Computed values

| crystal | space group | case | experiment | functional | remark | result |
|---|---|---|---|---|---|---|
| distorted-rutile niobium dioxide | I41/a | - | - | B3LYP | - | theoretical direct band gap 1.99 eV |
| MnP-type chromium arsenide | - | - | volume = 15.57 Å³/atom (diffraction) | RPBE | - | atomic volume 16.4 Å³ per atom |
| cubic Gd-Pt compound GdPt2 | Fd-3m | - | formation enthalpy = -299.9 kJ/mol (powder, direct synthesis calorimetry) | BEEF-vdW | - | formation enthalpy -1.07 eV/atom |
| tetragonal ruthenium dioxide (RuO2) | P42/mnm | - | volume = 10.45 Å³/atom (diffraction) | HSEsol | - | atomic volume 10.2 Å³ per atom |
| monoclinic Ba6BiB3S12 | P21/c | - | - | vdW-DF-cx | - | cell parameter a 12.795 Å; b 20.982 Å; unit-cell edge length c 8.254 Å; β 101.33 ° |
| B2 ZrRu | - | - | - | MS2 | - | magnetic moment per atom 0.00 μ_B/atom |
| hcp thulium | P63/mmc | - | a = 3.54 Å (hexagonal) | B3LYP | - | cell parameter a 3.576 Å; unit-cell edge length c 5.641 Å |
| corundum-type titanium(III) oxide | R-3c | - | a = 5.149, c = 13.642 Å (corundum, 298 K) | vdW-DF2 | - | cell parameter a 5.199 Å; unit-cell edge length c 14.125 Å |
| zinc-blende copper(I) bromide | - | - | bulk modulus = 38.7 GPa | vdW-DF2 | - | bulk modulus 35 GPa |
| brucite Mg(OH)2 | P-3m1 | on the r2SCAN+rVV10 structure | cohesive energy = 2005.9 kJ/mol (enthalpy of atomisation at 298 K) | diffusion Monte Carlo | - | atomisation energy per atom 4.27 eV/atom |
| cubic mercuric fluoride (HgF2) | Fm-3m | - | - | PBE+D3 | - | theoretical direct band gap 0.94 eV |
| Tl2Cu2SnS4 | Ibam | - | - | DFT (r2SCAN) | - | atomisation energy per atom 3.42 eV/atom |
| orthorhombic SiP | Cmc21 | - | volume = 20.64 Å³/atom (293 K, diffraction) | optB88-vdW | - | atomic volume 21.0 Å³ per atom |
| mercury indium sulfide thiospinel | - | structure from r2SCAN relaxation | band gap = 2.0 eV (spinel, 300 K, direct, optical) | LC-ωPBE | - | theoretical E_gap 6.20 eV |
| monoclinic Sm2Mn3Sb4S12 | C2/m | - | volume = 22.05 Å³/atom (293 K, diffraction) | rev-vdW-DF2 | - | atomic volume 21.5 Å³ per atom |
| rhombohedral cadmium chloride (CdCl2) | R-3m | - | a = 3.854 Å (CdCl2 type) | DFT (PBE) | - | cell parameter a 3.906 Å; unit-cell edge length c 20.175 Å |
| trigonal Bi4GeTe7 | P-3m1 | - | formation enthalpy = -191 kJ/mol (quantitative DTA) | BLYP | it relaxed far from the starting structure | formation enthalpy -0.20 eV/atom |
| CsCl-type ScRh | - | - | a = 3.206 Å (CsCl type) | DFT (r2SCAN) | - | cell parameter a 3.210 Å |
| niobium tin carbide MAX phase | - | - | a = 3.238 Å (powder, X-ray diffraction) | vdW-DF-cx | - | cell parameter a 3.241 Å; unit-cell edge length c 13.752 Å |
| orthorhombic strontium metatantalate (SrTa2O6) | Pnma | - | a = 11.013, b = 7.632, c = 5.621 Å (diffraction, on the paper's own axes) | rev-vdW-DF2 | - | cell parameter a 11.077 Å; b 7.654 Å; unit-cell edge length c 5.624 Å |
| antifluorite sodium selenide | - | - | a = 6.823 Å (antifluorite) | HSEsol | - | cell parameter a 6.750 Å |
| Ni | Fm-3m | - | longitudinal speed of sound = 5480 m/s, or 5.48 km/s (polycrystal, unmagnetized), transverse speed of sound = 2.988 km/s (polycrystal, ultrasonic), Debye temperature = 450 K (face-centered cubic, calorimetric, low-temperature specific heat) | rev-vdW-DF2 | - | vL 6.13 km s⁻¹; S-wave velocity VS 3.29 km s⁻¹; θD 492 K |
| monoclinic lanthanum dititanate (La2Ti2O7) | P21 | - | - | BEEF-vdW | - | formation enthalpy -3.37 eV/atom |
| rhombohedral bismuth selenide | R-3m | - | bulk modulus = 32.9 GPa (powder, equation-of-state fit) | revTPSS, Reuss's bound, as under hydrostatic pressure | - | bulk modulus 14 GPa |